{"formula": "Ac2 O7 Pb2", "sg": "Fd-3m", "xc": "r2SCAN+rVV10", "shear modulus [GPa]": 62, "tensile modulus [GPa]": 162}
{"formula": "Ba1 N2 Sn1", "sg": "P4/nmm", "xc": "HSE06", "total magnetic moment per atom [μ_B/atom]": 0.00}
{"formula": "SnSiO2F4", "sg": "P-1", "case": "(001) surface", "xc": "r2SCAN+rVV10", "ionisation energy I at the semilocal level [eV]": 10.48, "electron affinity χ from a semilocal functional [eV]": 6.35}
{"formula": "Ga1 Se4 Si1 Tm2", "sg": "P-3m1", "xc": "HSE06", "ΔEf [eV/atom]": -1.42}
{"formula": "La1 N1 O3 Si1 Sr1(010) surface", "sg": "Pnma", "xc": "r2SCAN", "specific surface energy [J/m²]": 1.16}
{"formula": "B8 Er5 Rh2", "sg": "P-3m1", "xc": "r2SCAN", "ΔEf [eV/atom]": -0.57}
{"formula": "Dy2 O3", "sg": "P3m1", "xc": "r2SCAN", "atomic volume [Å³/atom]": 13.5, "measured": "Dy2 O3 (Ia-3): volume 15.01 Å³/atom (diffraction)"}
{"formula": "CaAl2O4", "sg": "Cmcm", "xc": "r2SCAN", "atomic volume [Å³/atom]": 9.5, "measured": "CaAl2O4 (P21/c): volume 12.76 Å³/atom (diffraction)"}
{"formula": "Al1 O2 Pd1", "sg": "R-3m", "xc": "r2SCAN", "atomic volume [Å³/atom]": 10.4}
{"formula": "Cu1 O6 Pd1 V1", "sg": "P-421m", "case": "neutral oxygen monovacancy, μ_O at the O-rich limit", "xc": "r2SCAN", "defect formation energy [eV]": 0.33}
{"formula": "HgGa4As4Se", "sg": "R3m", "xc": "r2SCAN+rVV10", "density [g cm⁻³]": 6.05, "energy above the lowest-energy combination of other phases [meV atom⁻¹]": 17, "cohesive energy (E_coh) [eV/atom]": 3.18}
{"formula": "Os3 Re1 Sc2 Ta1 Zr1(012) surface", "sg": "Pmm2", "xc": "r2SCAN", "specific surface energy [J/m²]": 2.83}
{"formula": "delafossite CuScO2", "sg": "R-3m", "xc": "HSE06 with spin-orbit coupling where it matters, at 300 K", "HSE06 electron DOS mass [m_e]": 1.80}
{"formula": "Br7 Sb3 Se1", "sg": "P3m1", "xc": "HSE06", "calculated bandgap energy [eV]": 2.36}
{"formula": "Cd3 Ge1 Na2 O6", "sg": "C2/m", "xc": "HSE06", "calculated minimum vertical gap between the valence and conduction bands [eV]": 2.31, "calculated SOC-corrected band gap [eV]": 2.18}
{"formula": "Al1 Cl4 Cu1", "sg": "I-4", "xc": "HSE06", "total magnetic moment per atom [μ_B/atom]": 0.00}
{"formula": "C32 Cs4 Rb2 Te9", "sg": "Pmm2", "xc": "r2SCAN+rVV10", "density [g cm⁻³]": 3.75, "energy above the lowest-energy combination of other phases [meV atom⁻¹]": 54, "cohesive energy (E_coh) [eV/atom]": 6.07, "DOS(EF) [per eV per atom]": 0.13}
{"formula": "Ac1 As1 Ba2 O8 Zr3", "sg": "P4mm", "xc": "r2SCAN", "atomic volume [Å³/atom]": 16.8}
{"formula": "Ge2Si", "sg": "Pmma", "xc": "r2SCAN", "density [g cm⁻³]": 4.39, "energy above the lowest-energy combination of other phases [meV atom⁻¹]": 8, "cohesive energy (E_coh) [eV/atom]": 4.13}
{"formula": "Cs1 Sc21 Te32", "sg": "C2/m", "xc": "r2SCAN+rVV10", "⟨γ⟩_Wulff [J/m²]": 0.19, "dominant facet family's share of the equilibrium crystal shape (ECS) area [%]": 72, "equilibrium morphology flatness": 5.4, "crystal elongation from the Wulff construction": 1.15, "energy of formation of a 5 nm nanocrystal [eV/atom]": -1.298}
{"formula": "Cu3Ga4Se8", "sg": "P-4", "xc": "r2SCAN+rVV10", "shear modulus [GPa]": 25, "tensile modulus [GPa]": 66}
{"formula": "O4 Ta1 V1", "sg": "I41md", "xc": "r2SCAN", "K0 [GPa]": 232}
{"formula": "NiMn2TiO6", "sg": "R-3", "xc": "r2SCAN+U", "ΔEf [eV/atom]": -2.21}
{"formula": "TiW2Si3O14", "sg": "C2", "xc": "HSE06", "calculated minimum vertical gap between the valence and conduction bands [eV]": 4.65}
{"formula": "Zn4Be2As3N9", "sg": "P21", "xc": "HSE06", "atomic volume [Å³/atom]": 10.4}
{"formula": "Cu6 Ga6 Mg1", "sg": "Immm", "xc": "r2SCAN", "mean E_vac for a set of vacancies [eV]": 0.40}
{"formula": "BaNb2WO6", "sg": "Amm2", "case": "no spin", "xc": "r2SCAN", "atomic volume [Å³/atom]": 14.6}
{"formula": "Mg2 O8 Te3", "sg": "C2/c", "xc": "r2SCAN", "density [g cm⁻³]": 4.89, "energy above the lowest-energy combination of other phases [meV atom⁻¹]": -27, "cohesive energy (E_coh) [eV/atom]": 4.28}
{"formula": "PdSiTe2", "sg": "I-42d", "case": "(111) surface", "xc": "r2SCAN", "specific surface energy [J/m²]": 0.16}
{"formula": "Ba1 Ga1 Li1 N2", "sg": "P21/c", "xc": "an estimate of Ce³⁺'s light (r2SCAN+U ΔSCF and a learned potential's force constants, scaled to measurement)", "estimated Eem (Ce³⁺, 5d→4f) [eV]": 1.65}
{"formula": "Ba3 La1 Sb2", "sg": "Immm", "xc": "r2SCAN+rVV10", "atomic volume [Å³/atom]": 40.4}
{"formula": "CsNi30Be16As2", "sg": "P4/mmm", "xc": "r2SCAN", "atomic volume [Å³/atom]": 10.4}